crystal & symmetry & case & functional & remark & result & experimental value \\
\hline
Na$_6$CdBr$_8$ & No. 225 & using the Na$_6$CdCl$_8$ cell parameters & r2SCAN+D3(BJ) & doubtful & hole mass (harmonic mean over directions) 1.395 m_e & - \\
CoPt2Ni3Si6 & P4mm & +1% biaxial strain in the (001) plane, other dimensions held & LDA (VWN) & - & density of states within about 0.4 eV of the Fermi level 0.294 states/eV per atom & - \\
TiNbAl$_2$ & No. 156 & - & LDA & - & density of states within about 0.4 eV of the Fermi level 0.867 states/eV per atom & - \\
TiPt2S2Se4 & - & sheet, +2% uniaxial strain along a shortest lattice vector & PBEsol & doubtful & ionization energy 5.60 eV & - \\
α-manganous sulfide & - & - & WC & not the ground state & volume 15.4 Å³ per atom & volume = 17.82 Å³/atom (diffraction) \\
Sr$_3$Ti$_2$HfO$_9$ & No. 123 & +1.5% isotropic strain within the (001) plane & PBE & - & strain normal to the (001) plane -0.757 % & - \\
TlBiCl$_4$ & No. 65 & - & PET-OMAD-S (machine-learned potential) & without LO-TO splitting & highest zone-center phonon 252 cm⁻¹ & - \\
As3InO4Se2 & Amm2 & - & PBEsol & - & density 6.335 g/cm³; mean distance to the nearest neighbour 2.213 Å; lattice constant a 5.024 Å; lattice constant b 5.028 Å; lattice constant c 11.65 Å; mean distance from the As site to its 4 nearest neighbours 2.058 Å & - \\
Ga2NCl & - & sheet & HSE06@PBE & - & computed band gap 3.12 eV & - \\
YGaAl$_2$O$_6$ & No. 155 & - & MACE-MPA-0 (machine-learned potential) & without LO-TO splitting & highest zone-center phonon 746 cm⁻¹ & - \\
InBN$_2$ & No. 187 & - & PBEsol & - & lowest optical phonon at the zone centre (negative if imaginary) -690.7 cm⁻¹ & - \\
Fe$_3$CoPtNi & No. 99 & - & LDA & - & magnetic moment 1.84 μB per atom & - \\
NbMoN2 & P-3m1 & -1.5% uniaxial strain along [0001] & PET-OMAD-S (machine-learned potential) & - & volume 10.1 Å³ per atom & - \\
Cs$_2$Zn$_2$Sb$_2$SeS$_5$ & No. 8 & - & LDA & - & formation energy -0.81 eV per atom & - \\
In6PAs3Sb2 & P3m1 & -2.4% biaxial strain in the (0001) plane & r2SCAN & - & density of states within about 0.4 eV of the Fermi level 0.385 states/eV per atom; mean in-plane stress, positive in tension -2.756 GPa & - \\
chalcostibite CuSbS2 & Pnma & -0.8% biaxial strain in the (001) plane & PBE & - & longest distance from S to its first shell of neighbours 2.608 Å; strain normal to the (001) plane 0.711 % & - \\
W$_2$MoSi$_6$ & No. 21 & +3% [100] uniaxial strain & HSE06 & - & computed smallest direct gap 0.963 eV & - \\
ordered Ge$_{0.75}$Si$_{0.25}$ & No. 115 & -1% isotropic strain within the (100) plane & rVV10 & without LO-TO splitting & highest zone-center phonon 383 cm⁻¹ & - \\
In$_3$Al$_3$N$_4$P$_2$ & No. 8 & - & PET-OMat-S (machine-learned potential) & - & elastic Debye temperature 394.1 K & - \\
GeSi$_2$C$_3$ & No. 156 & - & PBEsol & - & volume 10.9 Å³ per atom & - \\
WNbSe4 & P-3m1 & - & GFN1-xTB (tight binding) & - & density of states within about 0.4 eV of the Fermi level 0.546 states/eV per atom & - \\
hexagonal zinc telluride & No. 186 & - & PBEsol & - & bulk modulus 52 GPa & ZnTe (F-43m): bulk modulus = 51 GPa \\
CaCu5-type LaCo5 & P6/mmm & - & CHGNet 0.3.0 (machine-learned potential) & - & volume 14.5 Å³ per atom & volume = 14.96 Å³/atom (diffraction) \\
L10 PtZn & No. 123 & +1% isotropic strain within the (001) plane & WC & - & density of states within about 0.2 eV of the Fermi level 0.210 states/eV per atom; mean Fermi velocity 11.19 10⁵ m/s & - \\